Calculated properties

formula  symmetry  system  functional  atomic volume [A^3/atom]  measured
Ge6Se5Te  C2/m  -1.5% uniaxial strain along [100]  PET-MAD-S 1.6 (machine-learned potential)  23.6  -
CdAlInS2Te2  #5  -  PBEsol  28.4  -
Ni4Rh  #87  -  r2SCAN  11.3  -
TaSbRh6  #123  -2.4% uniaxial strain along [110]  HSE06  14.4  -
CoPtNi3Al3  #38  +1% biaxial strain in the (010) plane  HSE06  12.1  -
Zn3Sb2  #164  -  r2SCAN  22.1  -
CoIn3  #136  +1.6% biaxial strain in the (100) plane  PET-MAD-S 1.6 (machine-learned potential)  20.8  unstrained CoIn3 (P42/mnm): volume = 20.68 Å³/atom (diffraction)
Co3PtNi2  #141  +2.4% biaxial strain in the (001) plane  EAM (force field)  11.5  -
HfV6P4  P-6m2  -  vdW-DF3-opt1  13.3  -
Na2TiWN4  #82  -  MACE-MPA-0 (machine-learned potential)  15.0  -
MgCu2TiTe4  #82  -  MS2  28.0  -
AuZnAs  F-43m  -  PBEsol  18.9  -